GaCoRuTi (space group No. 216), P = 8 GPa; HISS (remark: without LO-TO splitting); maximum zone-center phonon frequency (no LO-TO splitting) 304 cm⁻¹
PtRu (space group No. 123), +3.6% [100]/[001] shear strain; hybrid DFT (HSE06) (remark: without LO-TO splitting); maximum zone-center phonon frequency (no LO-TO splitting) 217 cm⁻¹
LiBSe2 (space group No. 122); DFT (r2SCAN) (remark: without LO-TO splitting); maximum zone-center phonon frequency (no LO-TO splitting) 606 cm⁻¹
AlZnNi3Ca (space group No. 10), ε = -1.5% along [100], all other strain components zero; DFT (r2SCAN) (remark: without LO-TO splitting); maximum zone-center phonon frequency (no LO-TO splitting) 379 cm⁻¹
Zr2CuZn (space group P4/mmm), on the lattice of Zr2AuZn; HSE12s (remark: without LO-TO splitting); maximum zone-center phonon frequency (no LO-TO splitting) 156 cm⁻¹
ordered Mg0.75Zn0.25O (space group No. 65), P = 2 GPa; DFT-PBEsol (remark: without LO-TO splitting); maximum zone-center phonon frequency (no LO-TO splitting) 565 cm⁻¹
IrB (iridium monoboride) (space group No. 194); hybrid DFT (HSE06) (remark: without LO-TO splitting); maximum zone-center phonon frequency (no LO-TO splitting) 656 cm⁻¹
Al2Cu2PtIrHf2 (space group No. 115); PET-MAD-S 1.6 (machine-learned potential) (remark: without LO-TO splitting); maximum zone-center phonon frequency (no LO-TO splitting) 290 cm⁻¹
GaPt2TiSr (space group No. 119), (001)-plane biaxial strain: -1.5%; HISS (remark: without LO-TO splitting); maximum zone-center phonon frequency (no LO-TO splitting) 244 cm⁻¹
Zr2Pr2O5S2 (space group No. 139); MACE-MPA-0 (machine-learned potential) (remark: without LO-TO splitting); maximum zone-center phonon frequency (no LO-TO splitting) 830 cm⁻¹
chalcopyrite CuGaTe2 (space group I-42d); PET-OMat-S+D3(BJ) (machine-learned potential) (remark: without LO-TO splitting); maximum zone-center phonon frequency (no LO-TO splitting) 209 cm⁻¹
Al2Ga3N4P (space group No. 8), (010)-plane biaxial strain: +1%; DFT-PBEsol (remark: without LO-TO splitting); maximum zone-center phonon frequency (no LO-TO splitting) 661 cm⁻¹
Au2Pd3Zr (space group No. 65), (001)-plane biaxial strain: -2%; DFT-PBEsol (remark: without LO-TO splitting); maximum zone-center phonon frequency (no LO-TO splitting) 211 cm⁻¹
CuNaC2 (space group No. 123), (110)-plane biaxial strain: +2%; r²SCAN+D4 (remark: without LO-TO splitting); maximum zone-center phonon frequency (no LO-TO splitting) 1947 cm⁻¹
Pb2VCl6 (space group No. 12); rVV10 (remark: without LO-TO splitting); maximum zone-center phonon frequency (no LO-TO splitting) 257 cm⁻¹
HgTe (mercury telluride) (space group No. 216), P = 2 GPa; DFT-PBEsol (remark: without LO-TO splitting); maximum zone-center phonon frequency (no LO-TO splitting) 120 cm⁻¹; vs measured: HgTe (zinc blende, F-43m): highest zone-centre phonon = 116 cm⁻¹ (film, 1.5 K, resonant Raman scattering)